Q: What does r²SCAN+rVV10 give for rhombohedral CsPuBr6 in R-3m?
A: The volume per atom is 36.5 Å³/atom.

Task: estimate the r2SCAN result for tetragonal AcPtAl2Ge in I4mm.
Answer: volume per atom 21.0 Å³/atom

Task: estimate the r²SCAN+rVV10 result for triclinic C4H14Cl2N2S2Te in P-1.
Answer: volume per atom 11.9 Å³/atom
As measured, it has a volume of 12.28 Å³/atom (183 K, diffraction).

Task: estimate the r2SCAN result for orthorhombic LiNpTiS4 in Imma.
Answer: volume per atom 22.1 Å³/atom

Task: estimate the r²SCAN+U result for triclinic CsPuHCl6 in P1.
Answer: volume per atom 33.5 Å³/atom

Q: What does r2SCAN give for monoclinic PdRh2Se4 in C2/m?
A: The volume per atom is 19.3 Å³/atom.

Q: What does r²SCAN+rVV10 give for CaAgSb in F-43m?
A: The volume per atom is 25.7 Å³/atom.
When CaAgSb (Pnma) is measured, the volume is 24.75 Å³/atom (diffraction).

Q: What does r2SCAN give for cubic YNiRhIn in F-43m?
A: The volume per atom is 17.6 Å³/atom.